With GGA-PBEsol, we obtain for ordered AgNbSe0.5S2.5 [Cm] a V/N of 18.2 A^3/atom.
With SOGGA, we obtain for HfGa2-type TiAl2 (5 GPa) a V/N of 14.9 A^3/atom. Experimentally, TiAl2 (Cmmm) at ambient pressure has a volume of 16.09 Å³/atom (diffraction).
Calculations on AgAl2S3I [Cm] with GGA-PBEsol yield a V/N of 23.7 A^3/atom.
With GGA-PBEsol, we obtain for the tantalum ruthenium silicide Ta2RuSi2 [P4/mbm] a V/N of 14.9 A^3/atom.
Calculations on C5H7N3O3 [P21/c] (4 GPa) with optB88-vdW yield a V/N of 7.8 A^3/atom. Experimentally, C5H7N3O3 (P21/c) at ambient pressure has a volume of 9.69 Å³/atom (200 K, diffraction).
Calculations on Sn2SO5 [P-421c] with r²SCAN yield a V/N of 16.9 A^3/atom.
Calculations on Ti2VS2Se4 [P3m1] with rev-vdW-DF2 yield a V/N of 20.7 A^3/atom.
With PET-OMat-S (machine-learned potential), we obtain for the titanium tantalum chromium carbide TiTaCr2C4 [R-3m] a V/N of 9.7 A^3/atom.
Calculations on stannite copper cadmium germanium selenide ((100) in-plane biaxial strain of -3%) with GGA-PBEsol yield a V/N of 22.2 A^3/atom.
Calculations on the Hf-Ru-In compound Hf4Ru5In [P4/mmm] with MACE-MPA-0 (machine-learned potential) yield a V/N of 17.0 A^3/atom.
With LDA, we obtain for the gold aluminum carbide Au2Al2C3 [R3m] a V/N of 12.9 A^3/atom.
With WC, we obtain for cesium dibromoiodate(I) (CsIBr2) [P63/mmc] a V/N of 58.2 A^3/atom.